Calculated properties

At the PET-OMAD-S (machine-learned potential) level, ordered Zr0.5Hf0.5N (No. 166) shows a bulk elastic modulus of 253 GPa.

At the DFT-PBEsol level, cadmium cyanamide (CdCN2) (No. 166) shows a lowest Γ-point phonon frequency excluding acoustic modes (imaginary reported as negative) of 192.9 1/cm and a phonon thermal conductivity κph in the plane normal to c at 300 K of 5.395 W/m-K.

According to r2SCAN+rVV10, ZrNi2Sn (Fm-3m) has an electronic density of states near the Fermi level (within about 0.2 eV) of 0.535 states/eV per atom and an average band velocity magnitude at EF of 4.007 10⁵ m/s.

At the DFT-PBEsol level, GaHSiSr (No. 156) shows a calculated Eg of 0.28 eV.

According to HSE06@PBE, Al3AsSb2 (P3m1) (+3% uniaxial strain along [0001], other dimensions held) has a calculated smallest direct gap of 0.933 eV.

At the DFT (LDA) level, H2CdO2 (P-3m1) (-2.4% biaxial strain in the (0001) plane, other dimensions held) shows a hole eff. mass (directional harmonic avg.) of 0.990 mₑ, a strain-induced change in total energy of 7.812 meV per atom and an avg. in-plane stress (+ = tension) of -5.329 GPa.

Experimentally, Rb3Sb (β, Fm-3m) has a band gap of 1.0 eV. According to DFT-PBEsol, Na3As-type rubidium antimonide (remark: doubtful: the gap is so narrow that the bands may be crossed or inverted) has a calculated smallest direct gap of 0.243 eV.

At the DFT-PBEsol level, AgNi (No. 164) shows a formation energy per atom of 0.22 eV/atom.

At the DFT-PBEsol level, perovskite-type YRh3B (Pm-3m) (remark: without LO-TO splitting) shows an ω_max(Γ) of 548 1/cm.

At the MACE-MPA-0 (machine-learned potential) level, K3OI (Pm-3m) shows a formation energy per atom of -1.35 eV/atom.

As measured, unstrained Zn (P63/mmc) has a band gap of 0 eV (a metal, no gap). At the DFT (LDA) level, hcp zinc (+1.5% biaxial strain parallel to (11-20)) shows a calculated Eg of 0.00 eV.

At the DFT-PBEsol level, CuAu-ordered Ga0.5Al0.5N shows a bulk elastic modulus of 195 GPa.

Measurements on unstrained BN (hexagonal, P63/mmc) find a band gap of 6.4 eV (approximate). According to HSE06@PBE, wurtzite boron nitride (-1.6% biaxial strain parallel to (11-20)) has a calculated Eg of 6.49 eV.

At the DFT (r2SCAN) level, C2Hf2NNb (No. 156) shows a (ρλ)_ab of 13.32 10⁻¹⁶ Ω m², a ρ0 × λ (∥ c) of 25.34 10⁻¹⁶ Ω m², a Poisson's ratio (Hill) of 0.215, a polycrystalline longitudinal sound velocity of 6.773 km/s, a speed of sound (shear waves, polycrystal) of 4.083 km/s and a θD^el of 589.7 K.

Experimentally, NbAs2 (C2/m) has a volume of 18.01 Å³/atom (295 K, diffraction). According to PET-OMAD-S (machine-learned potential), niobium diarsenide (NbAs2) (No. 12) has an atomic volume of 17.8 Å3/atom.

At the PET-OMAD-S (machine-learned potential) level, Ag2AlTi (No. 99) shows a Hill shear modulus of 43.31 GPa, a modulus of elasticity (Hill average) of 115.1 GPa, a single-crystal elastic constant C11 of 173.3 GPa, a single-crystal elastic constant C12 of 63.31 GPa, a single-crystal elastic constant C13 of 97.95 GPa and a single-crystal elastic constant C33 of 142.5 GPa.